DFT results

Q: What does DFT (r2SCAN) give for NZP-type KHf<sub>2</sub>(PO<sub>4</sub>)<sub>3</sub>?
A: The ΔH<sub>f</sub> is -3.00 eV per atom.

Q: What does r²SCAN+rVV10 shifted to the HSE06 gap give for C10H12F6FeN4O6S2 (P-1)?
A: The refractive index at 589 nm at 35° to the c axis is 1.47, the refractive index at 589 nm for light polarized at 41° to b is 1.55 and the refractive index at 589 nm for light polarized at 50° to a is 1.57.

Q: What does DFT (r2SCAN) give for Mg<sub>2</sub>Mn<sub>3</sub>VS<sub>8</sub> (C2/m)?
A: The ∂E<sub>g</sub>/∂p is -20.9 meV/GPa, the calculated band-gap deformation potential dE_g/d ln V is 1.52 eV, the calculated direct-gap volume deformation potential a<sub>V</sub> is 1.07 eV, the slope of ln(magnetic moment) vs. ln(volume) is 0.36 and the bulk modulus under hydrostatic loading is 72.5 GPa.

Task: estimate the DFT (r2SCAN) result for YCu<sub>2</sub>Au<sub>4</sub>Al (R-3m).
Answer: occupation n_4d per Y atom 2.1, mean energy of the filled yttrium 4d states measured from the Fermi level -2.74 eV, occupation n_3d per Cu atom 9.8, mean energy of the filled copper 3d states measured from the Fermi level -2.57 eV, occupation n_5d per Au atom 9.6 and mean energy of the filled gold 5d states measured from the Fermi level -5.22 eV

Task: estimate the DFT (r2SCAN) result for YbCd<sub>2</sub> (P6<sub>3</sub>/mmc).
Answer: intraband plasma frequency 3.63 eV, rms band velocity at the Fermi level 4.30 ×10⁵ m/s, ρλ 17.4 ×10⁻¹⁶ Ω m², lowest free-carrier plasma energy 3.33 eV, max. plasma freq. 3.77 eV and best-axis ρλ 16.4 ×10⁻¹⁶ Ω m²

Task: estimate the r²SCAN shifted to the HSE06 gap result for LaAuOS (Cmme).
Answer: calculated absorption onset relative to the band gap 0.13 eV, direct-transition absorption onset at α = 10 × 10⁴ cm⁻¹ 2.82 eV, 589 nm absorption coefficient due to k-conserving transitions 3.6 per μm and ideal PCE at 0.5 μm absorber thickness (direct transitions only) 25.1 %

Task: estimate the DFT (r2SCAN) result for Bi<sub>2</sub>O<sub>3</sub> (R-3c).
Answer: ∂E<sub>g</sub>/∂p -44.6 meV/GPa, calculated band-gap deformation potential dE_g/d ln V 2.79 eV, calculated direct-gap volume deformation potential a<sub>V</sub> 1.77 eV and bulk modulus under hydrostatic loading 62.7 GPa
In experiments on Bi2O3 (alpha, monoclinic, P21/c), the bulk modulus is 85.4 GPa (powder, 300 K, high-pressure synchrotron XRD).

Task: estimate the DFT (r2SCAN) result for CsPtSn<sub>2</sub> (Cmcm).
Answer: Bader partial charge averaged over Cs sites 0.70 e, Bader partial charge averaged over Pt sites -1.21 e and Bader partial charge averaged over Sn sites 0.26 e

Task: estimate the DFT (r2SCAN) result for Ba<sub>2</sub>PbOsO<sub>6</sub> (P-1).
Answer: Os local moment 0.90 μB

Q: What does DFT (r2SCAN) give for TiRh<sub>6</sub>Al (P4/mmm)?
A: The real dielectric function ε<sub>1</sub>(633 nm) is -9.9 and the Im(ε) at 633 nm is 40.

Task: estimate the DFT (r2SCAN) result for Mg<sub>3</sub>RhPt<sub>2</sub> (P4/mmm).
Answer: hyperbolic bandwidth 0.00 eV and average interband ε₂ between 800 and 2500 nm 50

Task: estimate the DFT (r2SCAN) result for NiSiAsP2 (Cm).
Answer: mean Ni Bader volume 11.6 Å³, mean Si Bader volume 12.6 Å³, mean As Bader volume 21.2 Å³ and mean P Bader volume 18.2 Å³